B3LYP run on Tl2S (R3), on the r2SCAN+rVV10 structure finished: computed band-gap energy = 1.82 eV; vs observed: band gap 1.12 eV (anti-CdI2-type superstructure, optical absorption)
DD-RSH-CAM with spin-orbit coupling run on monoclinic Li2O6TeW (P21/c, no. 14), single point on the r2SCAN geometry finished: computed band-gap energy = 6.09 eV
HSEsol run on orthorhombic Ba2GdInSe5 (Cmc21, no. 36) finished: computed band-gap energy = 1.99 eV; vs observed: band gap 2.24 eV (diffuse reflectance)
B3LYP run on alpha-Mg3Bi2 (P-3m1) finished: computed band-gap energy = 0.56 eV; vs observed: Mg3Bi2 (amorphous): optical gap 0.26 eV (film, 85 K, as deposited, unannealed, optical absorption)
G₀W₀@HSE06 run on defect chalcopyrite CdGa2S4, single point on the r2SCAN geometry finished: computed band-gap energy = 3.93 eV; vs observed: band gap 3.58 eV (reflection spectra)
mBJ run on blue vitriol (CuSO4·5H2O), after r2SCAN+rVV10 structural relaxation finished: computed band-gap energy = 3.53 eV
PBE0 run on orthorhombic BrSSb (Pnma, no. 62) finished: computed band-gap energy = 3.15 eV; vs observed: band gap 2.2 eV
vdW-DF3-opt2 run on chalcopyrite AgAlSe2 finished: computed band-gap energy = 1.05 eV; vs observed: band gap 2.55 eV (chalcopyrite)
DFT-HSE06 run on Sr2SnS3F2 (Pnma) finished: computed band-gap energy = 3.31 eV; vs observed: Sr2SnS3F2 (orthorhombic): band gap 3.06 eV
r2SCAN0 run on trigonal CsO12Se2Ta3 (P-3m1, no. 164) finished: computed band-gap energy = 5.36 eV
HISS run on La3Te4 (I-43d), on the r2SCAN+rVV10 structure finished: computed band-gap energy = 0.00 eV
LC-ωPBE run on Cd2SnO4 (Pbam), on the r2SCAN structure finished: computed band-gap energy = 7.32 eV
CAM-B3LYP run on orthorhombic Cd4I3P2 (Pbca, no. 61), after r2SCAN+rVV10 structural relaxation finished: computed band-gap energy = 4.93 eV
CAM-B3LYP run on skutterudite As3Co (Im-3, no. 204), single point on the r2SCAN geometry finished: computed band-gap energy = 2.67 eV; vs observed: band gap 0.25 eV (skutterudite, approximate)
r2SCANh run on triclinic Nb2S11Tl4 (P-1, no. 2), after r2SCAN+rVV10 structural relaxation finished: computed band-gap energy = 1.85 eV
MS2 run on KI (Fm-3m) finished: computed band-gap energy = 4.65 eV; vs observed: band gap 6.3 eV (rocksalt, 80 K, direct, Γ15(3/2)-Γ1 interband threshold, optical absorption)
LC-ωPBE run on tetragonal Al14Ca12O33 (I-4, no. 82), single point on the r2SCAN geometry finished: computed band-gap energy = 8.43 eV; vs observed: Al14Ca12O33 (I-43d): band gap 7.0 eV (stoichiometric insulating C12A7, approximate)
DFT-r2SCAN run on farringtonite Mg3O8P2 finished: computed band-gap energy = 5.94 eV
HSEsol run on delta-AsNaSe2 finished: computed band-gap energy = 1.70 eV; vs observed: AsNaSe2 (Pc): optical gap 1.87 eV (roughly, from a Tauc plot that assumes a direct gap, at room temperature, by diffuse reflectance, on a powder)
PBEsol+DMFT at 600 K with a fixed double counting, paramagnetic run on orthorhombic K2PdSe10 (Pbam, no. 55), after r2SCAN+rVV10 structural relaxation finished: computed band-gap energy = 1.40 eV
r2SCAN+D3 run on pyrophanite (MnO3Ti) (remark: D3 may have made this false) finished: computed band-gap energy = 2.07 eV
DFT-r2SCAN run on cubic O8W2Zr (P213, no. 198) finished: computed band-gap energy = 4.16 eV; vs observed: band gap 4.0 eV (powder)
DD-RSH-CAM run on perovskite O3PrSc, single point on the r2SCAN geometry (remark: 4f levels left out) finished: computed band-gap energy = 7.38 eV; vs observed: band gap 4.74 eV
B3LYP run on hexagonal Cl3Zr (P63/mcm, no. 193) (remark: it relaxed far from the starting structure) finished: computed band-gap energy = 1.57 eV
LC-ωPBE run on delta-Er2S3 (P21/m, no. 11), single point on the r2SCAN geometry (remark: 4f levels left out) finished: computed band-gap energy = 7.10 eV; vs observed: band gap 2.58 eV (monoclinic, single crystal)
CAM-B3LYP run on rock-salt BaO (Fm-3m), on the r2SCAN structure finished: computed band-gap energy = 6.45 eV; vs observed: band gap 4.0 eV (rocksalt)
PBE0 run on chalcopyrite GeMnP2, single point on the r2SCAN geometry finished: computed band-gap energy = 2.50 eV
rev-vdW-DF2 run on orthorhombic FeO3Y (Pnma, no. 62) finished: computed band-gap energy = 0.48 eV; vs observed: band gap 2.6 eV (n-type)
r2SCAN0 run on K3CdB5O10 (P21/c) finished: computed band-gap energy = 6.78 eV
G₀W₀@HSE06 run on monoclinic BiO12P3Pb3 (Cc, no. 9), single point on the r2SCAN geometry finished: computed band-gap energy = 6.38 eV
QSGW with the vertex run on rock-salt IRb, after r2SCAN+rVV10 structural relaxation finished: computed band-gap energy = 6.61 eV; vs observed: band gap 6.24 eV (from Wannier series limit, n=1 and 2 lines, optical exciton series)
optB86b-vdW run on skutterudite IrSb3 finished: computed band-gap energy = 0.00 eV